DFT results

r2SCAN run on CoNi₂Si₆ (Immm), (001) slab, film thickness 11.4 Å (remark: doubtful: it includes the strain energy of another functional's geometry) finished: γ_surf = 1.55 J/m2
r2SCAN run on 3R-CaSi2 (R-3m) (remark: doubtful: it includes the strain energy of another functional's geometry) finished: formation energy from the elements = -0.42 eV per atom; vs expt.: CaSi2 (6-layer polytype, R-3m): formation enthalpy -113.4 kJ/mol (powder, 298 K, Knudsen effusion mass spectrometry and microbalance)
PBE+D3(BJ) run on In₄Sb₂AsP (P4̄2m) finished: K0 = 49 GPa
SevenNet-0 (machine-learned potential) run on InGa₃O₆ (Cm) finished: average volume per atom = 11.9 Å³/atom
revTPSS run on Pb4SnS2Se3 (R-3m), (11-20) surface, 6.5 Å film (remark: doubtful: it includes the strain energy of another functional's geometry) finished: γ_surf = 0.51 J/m2
PBE run on Bi₂ScIn₃Sb₂Te₁₂, two-dimensional structure finished: mixing enthalpy ΔH_mix with respect to BiIn₂SbTe₆ and BiSc₂SbTe₆ in the same 2D structure = 2.269 meV per atom
PBE run on D022-TiGa₃ (I4/mmm), (100) slab, film thickness 3.8 Å finished: average nearest-neighbor distance = 2.630 Å, distance between the top and bottom atomic planes of the slab = 2.255 Å, shortest nearest-neighbor distance = 2.620 Å
RPBE run on Ruddlesden-Popper barium orthostannate (I4/mmm), (001) slab, film thickness 13.2 Å (remark: doubtful: it includes the strain energy of another functional's geometry) finished: γ_surf = 0.40 J/m2
PBE run on CaF2 (Pmc21) finished: formation energy from the elements = -3.75 eV per atom; vs expt.: CaF2 (Fm-3m): formation enthalpy -1228 kJ/mol (298 K)
PET-OMAD-S+D3(BJ) (machine-learned potential) run on 2H β-gallium selenide finished: formation energy from the elements = -0.52 eV per atom; vs expt.: GaSe (phase not stated): formation enthalpy -35 kcal/mol (298 K, combustion calorimetry)
PBEsol run on Ti₃Pb, (0001) thin film, around 10 angstroms thick, outermost lead swapped out for aluminum finished: net magnetic moment μ = 0.26 μB per atom
PBEsol run on ZrTiO4 (P21/m), (010) surface, 5.8 Å film finished: ionization energy = 7.53 eV